First-principles data

[LDA] Sn4SeS7, sheet: calculated band gap = 1.26 eV
[PBEsol] HfMoN2O2 (C2/m), (110) surface, 11.2 Å film (remark: doubtful: the cells may differ in a second way, such as a distortion that only some of them made, so their differences needn't come from the stated change): calculated band gap = 1.45 eV
[PBE] Sn2GeSi7 (Cm): calculated widest gap near the Fermi level = 0.327 eV, calculated gap between filled and empty levels = 0.327 eV
[PBE] NbWMo, (010)-oriented film, ca. 9 Å thick, in the ordered crystal's own setting, outermost Mo sites occupied by Si: mean distance to the nearest neighbour = 2.683 Å, height between the outermost atoms = 6.974 Å, distance from a replaced site to the nearest atom of the rest of the film = 2.610 Å
[r2SCAN+D3(BJ)] PbGa2GeTe2 (C2/m): mean spacing of the layers = 11.89 Å
[PBE] SrFe2As2, (101)-oriented film, around 8 Å in thickness (remark: doubtful): work function = 3.45 eV
[r2SCAN+SOC] Ti2GeSi3 (P2): density of states within about 0.4 eV of the Fermi level = 0.340 states/eV per atom
[r2SCAN] Pb2ZrTiO6 (Pm), V_O^{0} (next to 2 Ti), 30 atoms/cell: calculated widest gap near the Fermi level = 1.489 eV, calculated gap between filled and empty levels = 1.128 eV
[HSE06] In3Al3Sb2PAs3 (P31m): calculated band gap = 1.24 eV
[PBEsol] Heusler Ni2MnSn, (110) surface, 6.3 Å slab: density of states within about 0.2 eV of the Fermi level = 0.587 states/eV per atom, spin polarisation near the Fermi level = -17.55 %, largest spin moment on one atom = 3.774 μB
[WC] wurtzite GaN (P63mc), neutral N interstitial, 36-atom cell, Ga-rich (remark: doubtful: it includes the strain energy of another functional's geometry): formation energy = 6.02 eV
[HSE06@PBE] Ga5P2As3 (Imm2), (100) surface, 5.9 Å film: electron affinity = 4.70 eV
[r2SCAN] SC16 GaAs: volume = 21.1 Å³/atom; vs experimental value: GaAs (F-43m): volume = 22.59 Å³/atom (diffraction)
[PBEsol] MgGeO2 (Pnma), (001) surface, 5.0 Å slab: electron affinity = 3.04 eV
[PBE] NaZnSb (P4/nmm), (100) surface, 6.7 Å slab: mean distance to the nearest neighbour = 2.839 Å, distance between the film's outermost nuclei = 4.971 Å, shortest distance between two atoms = 2.620 Å
[PBE] HgInAlO4 (R3m) (remark: without LO-TO splitting): highest zone-center phonon frequency = 647 cm-1